Q: What does r2SCAN give for the LiPd2Ag3(103) surface (P4/mmm)?
A: The work function is 4.33 eV.

Task: estimate the rev-vdW-DF2 result for Bi2SeS2 (Pnma).
Answer: density 6.73 g/cm³

Task: estimate the r2SCAN result for silver dichromate (P-1).
Answer: volume 13.3 Å³/atom
Measurements on it find a volume of 13.74 Å³/atom (diffraction).

Task: estimate the r2SCAN result for the (0001) surface of Hf2CdC (P63/mmc).
Answer: surface energy 1.55 J/m2

Q: What does r2SCAN give for an Al interstitial in Zr2Al4C5 (R-3m)?
A: The binding energy of one added Al atom is 0.14 eV, the voltage for one added Al atom is 0.05 V, the volume that one added Al atom takes up is 6.4 Å³ and the change of the cell's net moment with one Al atom added is 0.00 μB.

Q: What does r2SCAN+rVV10 give for MnP-type PtGe (Pnma)?
A: The density is 13.71 g/cm³, the energy above competing phases is -36 meV/atom, the cohesive energy is 5.57 eV/atom and the states at Fermi level is 0.23 per eV per atom.

Task: estimate the PBEsol result for CoSi4 (I4/mmm).
Answer: bulk modulus 154 GPa

Task: estimate the r2SCAN result for the (210) surface of MgHfIr2 (Fm-3m).
Answer: work function 3.90 eV

Q: What does r2SCAN+rVV10 give for the K3OCl(121) surface (Pnma)?
A: The surface energy is 0.37 J/m2.

Task: estimate the RPA on RPBE's orbitals, for r2SCAN's lowest face result for TcCuAl2 (P4/mmm).
Answer: surface energy by the RPA 1.91 J/m²

Task: estimate the r2SCAN result for barium calcium tungstate (I4/m).
Answer: formation energy -3.08 eV/atom

Q: What does r2SCAN+rVV10 give for ScPt2In2 (P-3m1)?
A: The mean surface energy of the equilibrium shape is 1.45 J/m², the share of the equilibrium shape on its main form of face is 19 %, the flatness of the equilibrium shape is 1.1, the elongation of the equilibrium shape is 1, the sphericity of the equilibrium shape is 0.94 and the formation energy of a 5 nm particle is -0.670 eV per atom.

Q: What does r2SCAN+U+rVV10 give for ungemachite (K3Na8Fe(NO3)2(SO4)6·6H2O) (remark: the magnetic order is undecided)?
A: The net magnetic moment is 0.07 μB/atom.

Q: What does r2SCAN, harmonic give for Sc2ZnN (P6_3/mmc)?
A: The lowest optical phonon at Γ (negative if imaginary) by r2SCAN is 49 cm⁻¹, the highest phonon at Γ without the LO shift by r2SCAN is 455 cm⁻¹, the lowest phonon among the waves that double the cell (negative if imaginary) by r2SCAN is 34 cm⁻¹, the most imaginary phonon (negative, or 0 if there is none) by r2SCAN is -18 cm⁻¹ and the top of the phonon spectrum by r2SCAN is 514 cm⁻¹.

Task: estimate the rev-vdW-DF2 result for Ga2GeBr8 (C2/m).
Answer: net magnetic moment 0.00 μB/atom

Task: estimate the r2SCAN+rVV10 result for Ba4MgSi2N6 (Fddd).
Answer: formation energy -1.22 eV/atom